{"compound": "AuCu₁₄Zn", "space_group": "Amm2, no. 38", "method": "r2SCAN+SOC", "density of states within about 0.4 eV of the Fermi energy [states/eV per atom]": 0.285}
{"compound": "InHf5N4", "space_group": "C2/m", "method": "r2SCAN meta-GGA", "formation energy from the elements [eV per atom]": -1.0}
{"compound": "Ca₃SiO", "space_group": "Imma, no. 74", "system": "C_O defect, 1 in 6", "method": "HSE06 hybrid DFT", "remark": "doubtful: the moment doesn't fit the electron count, so bands are partly filled on this k-mesh", "calculated gap between the highest occupied and lowest unoccupied levels [eV]": 0.000, "total spin magnetic moment of the cell [μ_B]": 0.773, "maximum local spin moment [μ_B]": 0.316}
{"compound": "Hf2TiVO8", "space_group": "Pmmm", "method": "N12-SX", "remark": "doubtful", "calculated widest gap in the density of states around EF [eV]": 2.538}
{"compound": "Y2Pd9Te", "space_group": "P4/mmm", "system": "Zr substituting for Y, 1 in 4", "method": "DFT (PBEsol)", "density of states within about 0.4 eV of the Fermi energy [states/eV per atom]": 0.498}
{"compound": "wurtzite CdTe", "method": "DFT-LDA", "K0 [GPa]": 46, "experimental value": "CdTe (cubic, F-43m): bulk modulus = 42.4 GPa (298 K)"}
{"compound": "VS", "space_group": "P-6m2", "method": "MACE-MPA-0 (machine-learned potential)", "volume per atom [Å³/atom]": 13, "experimental value": "VS (P63/mmc): volume = 14.21 Å³/atom (diffraction)"}
{"compound": "La₂PtPd₅", "space_group": "Pbam, no. 55", "system": "neutral La_Pd defect (site 1 of 3), 32-atom cell", "method": "DFT (PBEsol)", "density of states within about 0.4 eV of the Fermi energy [states/eV per atom]": 0.267}
{"compound": "Cr₇Se₈", "space_group": "C2/m, no. 12", "method": "PBEsol+DMFT", "maximum long-time d-shell magnetic moment in the paramagnetic phase [μ_B]": 3.707, "largest instantaneous d-shell magnetic moment [μ_B]": 3.886}
{"compound": "MoRhCo2", "space_group": "P3m1", "method": "PBEsol+DMFT", "maximum long-time d-shell magnetic moment in the paramagnetic phase [μ_B]": 0.967, "largest instantaneous d-shell magnetic moment [μ_B]": 1.764, "quasi-particle mass in units of the bare band mass": 2.152}
{"compound": "LiAcSbH", "space_group": "P3m1", "system": "neutral Sb vacancy, 32-atom cell", "method": "HSE06 hybrid DFT", "calculated widest gap in the density of states around EF [eV]": 0.949, "calculated gap between the highest occupied and lowest unoccupied levels [eV]": 0.000}
{"compound": "Cs₃AuGe₄ (100)", "space_group": "Pmmn, no. 59", "system": "14.2 Å film", "method": "HISS", "VBM depth below vacuum [eV]": 2.8}
{"compound": "Cu₂HgGeSe₂Te₂", "space_group": "C2, no. 5", "system": "As_Te defect, 1 in 8", "method": "HSE06 hybrid DFT", "density of states within about 0.4 eV of the Fermi energy [states/eV per atom]": 0.239}
{"compound": "Hf₃Zr₆N (110)", "space_group": "Cmc2₁, no. 36", "system": "8.3 Å film", "method": "r2SCAN meta-GGA", "surface energy [J m-2]": 1.9}
{"compound": "CuC₂NH₂Br", "space_group": "P1̄, no. 2", "system": "2D sheet, 1 layer", "method": "TASK", "VBM depth below vacuum [eV]": 4.3}
{"compound": "In₃AlPSb₃", "space_group": "R3m, no. 160", "method": "PET-OMAD-S (machine-learned potential)", "VRH shear modulus G [GPa]": 22.73, "Young's modulus E in the Hill approximation [GPa]": 58.72, "elastic stiffness constant C11 [GPa]": 80.93, "elastic stiffness constant C12 [GPa]": 29.94, "elastic stiffness constant C13 [GPa]": 27.46, "elastic stiffness constant C33 [GPa]": 91.11}
{"compound": "CoNi₂Te₂ (010)", "space_group": "Ibam, no. 72", "system": "20.7 Å film", "method": "DFT (PBEsol)", "workfunction [eV]": 4.3}
{"compound": "Y₂Mo₂Ge₂C", "system": "(100) thin film, about 9 Å thick (on the ordered crystal's own axes), with W for the outermost Mo", "method": "DFT-LDA", "density of states within about 0.2 eV of the Fermi energy [states/eV per atom]": 0.561}
{"compound": "MgCd5Te6", "space_group": "P2", "system": "In substituting for Cd (site 3 of 3), 1 in 10", "method": "DFT (PBEsol)", "remark": "doubtful", "energy of substitution [eV]": 0.7}
{"compound": "TaNb₃Au₈", "space_group": "Immm, no. 71", "method": "HSE06 hybrid DFT", "density of states within about 0.4 eV of the Fermi energy [states/eV per atom]": 0.235, "energy relative to the composition-weighted average of NbAu₂ and TaAu₂ in their P6/mmm forms [meV atom⁻¹]": -2.866}
{"compound": "Pb₈S₅Se₃", "space_group": "P2/m, no. 10", "system": "neutral Vac_S defect (site 3 of 4), 32-atom cell", "method": "r2SCAN meta-GGA", "mean outward NN displacement Δr around the defect [Å]": -0.049, "largest displacement of a host atom [Å]": 0.073}
{"compound": "AuSnSb", "space_group": "Pbca, no. 61", "method": "r2SCAN meta-GGA", "density of states within about 0.4 eV of the Fermi energy [states/eV per atom]": 0.258}
{"compound": "Ni₆BSn₂", "space_group": "Fm3̄m, no. 225", "method": "DFT (PBEsol)", "lowest Γ-point phonon frequency excluding acoustic modes (imaginary reported as negative) [cm^-1]": 96.35}
{"compound": "TaTiP₂", "space_group": "Pc, no. 7", "method": "PET-OMat-S (machine-learned potential)", "shear sound speed (polycrystalline) [km s⁻¹]": 3.413, "Debye characteristic temperature from elastic data [K]": 451.5}
{"compound": "PbSnS2", "space_group": "R-3m", "system": "Cu substituting for Sn, 1 in 8", "method": "r2SCAN+rVV10+SOC", "remark": "doubtful: it includes the strain energy of another functional's geometry", "energy of substitution [eV]": 0.9}
{"compound": "Pb₆Se₅S", "space_group": "P6̄2m, no. 189", "method": "r2SCAN meta-GGA", "K0 [GPa]": 51}
{"compound": "Ga₄Al₃P₇", "space_group": "Imm2, no. 44", "system": "In_Ga defect (site 2 of 2), 1 in 8", "method": "HSE06 hybrid DFT", "calculated widest gap in the density of states around EF [eV]": 2.250, "calculated gap between the highest occupied and lowest unoccupied levels [eV]": 2.250}
{"compound": "CaIrB (100)", "space_group": "C2/m, no. 12", "system": "3.5 Å film", "method": "TASK", "remark": "doubtful", "density of states within about 0.2 eV of the Fermi energy [states/eV per atom]": 0.387}
{"compound": "WVO4", "space_group": "Pbcn", "system": "(010) surface, 16.6 Å film", "method": "HSE06 hybrid DFT", "remark": "not the ground state; doubtful: the cells may be in different spin or electronic states, so their differences needn't come from the stated change", "electron affinity [eV]": 4.9}
{"compound": "InAlB₄N₆", "space_group": "P3m1, no. 156", "method": "DFT (PBEsol)", "calculated gap between the highest occupied and lowest unoccupied levels [eV]": 0.020}
{"compound": "Ba₂PdCu₃Sb₄", "space_group": "C222, no. 21", "system": "Ge_Sb defect (site 2 of 3), 1 in 12", "method": "r2SCAN meta-GGA", "energy of substitution [eV]": 0.4}
{"compound": "rhombohedral Bi", "system": "Y_Bi defect, 1 in 32", "method": "r2SCAN meta-GGA", "remark": "doubtful", "density of states within about 0.4 eV of the Fermi energy [states/eV per atom]": 0.176}